Calculated properties

Q: What does PET-OMATPES (a learned potential that was trained on r2SCAN), at its own relaxed structure and not DFT's give for SiS2-type beryllium chloride?
A: The formation energy from the elements is -1.65 eV per atom.
Experimentally, it has a formation enthalpy of -494 kJ/mol (SiS2 type).

Q: What does r²SCAN give for trirutile zinc tantalate?
A: The a-axis length is 4.739 Å and the cell length c is 9.188 Å.

Task: estimate the GGA-PBEsol result for orthorhombic CsOH (cesium hydroxide) in Cmc21.
Answer: formation energy from the elements -1.36 eV per atom
In experiments on CsOH (Cmcm), the formation enthalpy is -406.7 kJ/mol (298 K).

Task: estimate the RPBE result for rhombohedral Fe3 Y1 in R-3m.
Answer: net spin moment 1.51 Bohr magnetons per atom
In the lab, it shows a saturation moment per atom of 1.25 μB.

Task: estimate the optB88-vdW result for Ni3P in I-4.
Answer: formation energy from the elements -0.40 eV per atom
As measured, Ni3P (I-4) has a formation enthalpy of -50.2 kcal/mol (298 K).

Task: estimate the HSEsol result for rock-salt europium sulfide.
Answer: net spin moment 3.50 Bohr magnetons per atom
Measurements on it find a saturation moment per atom of 3.5 μB (powder, SQUID magnetometry).

Q: What does HSE give for orthorhombic K2 Pd1 Se10 in Pbam?
A: The volume per atom is 31.4 Å³/atom.

Q: What does HSE give for PrAs in Fm-3m?
A: The a-axis length is 6.079 Å.
When PrAs (Fm-3m) is measured, a = 6 Å (NaCl type (B1)).

Q: What does HSE06+D3 give for inverse spinel nickel ferrite in Imma (remark: D3 may have made this false)?
A: The net spin moment is 0.29 Bohr magnetons per atom.
In experiments on NiFe2O4 (inverse spinel, Fd-3m), the saturation moment per atom is 0.333 μB (approximate, low temperature).

Q: What does r2SCAN+D4 give for tetragonal Ga1 Zr2 in I4/mcm?
A: The formation energy from the elements is -0.53 eV per atom.
Measurements on Ga1 Zr2 (I4/mcm) find a formation enthalpy of -160 kJ/mol (give or take 0.022, by direct synthesis calorimetry).

Task: estimate the B3LYP result for rhombohedral B8 Ce15 N25 in R-3c.
Answer: site-resolved spin magnetic moment of Ce 0.94 Bohr magnetons

Q: What does PBE0 give for chalcopyrite LiGaTe2 in I-42d (on the r2SCAN+rVV10 structure)?
A: The calculated energy gap is 3.15 eV.
Measurements on it find a band gap of 2.31 eV (chalcopyrite).

Task: estimate the GGA-PBE result for B2 cesium bromide (remark: of the electrons alone, at long wavelengths).
Answer: index of refraction (n) 1.71 and birefringence 0.000
Measurements on it find a refractive index of 1.7.

Task: estimate the RPBE result for hexagonal Bi2 Ge3 O9 in P63/m.
Answer: a-axis length 7.276 Å and cell length c 10.460 Å
When it is measured, a = 7.006, c = 9.786 Å (diffraction).

Task: estimate the HSE result for wurtzite CdSe in P63mc.
Answer: G (polycrystalline average) 16.2 GPa, Young's modulus of a randomly oriented polycrystal 43.9 GPa, isotropic Poisson's ratio 0.354, C11 73.1 GPa, C12 41.7 GPa and C13 35.0 GPa
Experimentally, it has a shear modulus of 15.29 GPa (polycrystal, 295 K, from pulse-echo speeds of sound), a Young's modulus of 41 GPa (polycrystal, 298 K), a Poisson's ratio of 0.37, a C11 of 74.1 GPa, a C12 of 45.2 GPa (hexagonal, point group 6mm, single crystal) and a C13 of 39.3 GPa (hexagonal, point group 6mm, single crystal).

Task: estimate the vdW-DF-cx result for vysotskite (PdS) in P42/m.
Answer: volume per atom 17.1 Å³/atom
In experiments on it, the volume is 17.07 Å³/atom (diffraction).